First-principles data

Within GGA-PBEsol, BiIn5Ag2Ni2 (No. 156) (at 2 GPa) (remark: doubtful) is found to have a N(E) within ~0.2 eV of EF of 0.461 states/eV per atom. SiF4 (C2/c) was studied in rVV10 (remark: doubtful), where its mh* (harmonic average over directions) equals 7.030 m0. Pd4Pt3La2 (No. 69) was studied in GGA-PBEsol, where its E_form equals -0.75 eV atom⁻¹. Within GGA-PBEsol, Zn2Cd3S2Te3 (No. 44) is found to have an atomic volume of 27.6 Å³ per atom. Within r2SCAN meta-GGA, perovskite RuYO3 is found to have an atomic volume of 11.5 Å³ per atom. C4H9N (No. 14) (+2.25% shear strain between [100] and [010]) was studied in rev-vdW-DF2 (remark: doubtful: the cell may not be fully relaxed), where its me* equals 2.21 m0. Within mBEEF, C6H28N6S6Si2 (No. 2) (remark: doubtful) is found to have a mh* (harmonic average over directions) of 5.729 m0. Sn3Pd (No. 64) (+1% biaxial strain in the (001) plane) was studied in r2SCAN meta-GGA, where its unit-cell parameter a equals 17.50 Å, its b-axis lattice constant equals 6.574 Å, its cell parameter along the c axis equals 6.486 Å, its ρ equals 8.235 g/cm^3, its avg. NN distance rNN equals 2.817 Å and its minimum first-shell distance around Pd equals 2.804 Å. Experimentally, Sn3Pd (Cmce) has a = 17.147, b = 6.458, c = 6.488 Å (diffraction, on the paper's own axes).